Simulation summary

Task: estimate the r2SCAN+D4 result for PtTe2 [R-3m] (no spin).
Answer: volume 27.3 Å³/atom
Experimentally, PtTe2 (P-3m1) has a volume of 24.43 Å³/atom (diffraction).

Q: What does r2SCAN meta-GGA give for Sc3TlB [Pm-3m]?
A: The volume is 20.4 Å³/atom.
In the lab, it shows a volume of 18.47 Å³/atom (diffraction).

Q: What does r2SCAN+rVV10 give for Ag8Hg16In7MoSe32 [P1]?
A: The volume is 28.0 Å³/atom.

Q: What does r2SCAN meta-GGA give for CeAuGe [P63mc]?
A: The volume is 23.2 Å³/atom.
Measurements on it find a volume of 22.79 Å³/atom (diffraction).

Q: What does r2SCAN meta-GGA give for Cu3Mo2O9 [Pnma]?
A: The volume is 13.8 Å³/atom.
Experiment gives it a volume of 13.74 Å³/atom (diffraction).

Q: What does r2SCAN+U give for Ti3V5O16 [Cm]?
A: The volume is 10.9 Å³/atom.

Task: estimate the r2SCAN+D4 result for Ag4Ta7NbF48 [P1].
Answer: volume 14.4 Å³/atom

Task: estimate the r2SCAN+rVV10 result for MgSnAsP [Cc].
Answer: volume 26.0 Å³/atom

Q: What does HSEsol give for sanmartinite (ZnWO4)?
A: The volume is 10.7 Å³/atom.
In experiments on it, the volume is 11.03 Å³/atom (diffraction).

Task: estimate the HSE06 hybrid DFT result for Sc2GeP [Cmcm].
Answer: volume 18.9 Å³/atom

Q: What does r2SCAN meta-GGA give for Ti3NiZn2 [P4/mmm]?
A: The volume is 14.8 Å³/atom.

Task: estimate the r2SCAN meta-GGA result for HfV2Ga4 [I4/mmm].
Answer: volume 15.3 Å³/atom

Task: estimate the r2SCAN meta-GGA result for Hf2GaSb3 [P-4m2].
Answer: volume 22.1 Å³/atom

Task: estimate the r2SCAN+rVV10 result for LaSb2 [Cmce].
Answer: volume 30.7 Å³/atom

Q: What does r2SCAN meta-GGA give for HoCu2Si2 [I4/mmm]?
A: The volume is 15.4 Å³/atom.

Q: What does r2SCAN meta-GGA give for BaSrAuN [Cmcm]?
A: The volume is 25.5 Å³/atom.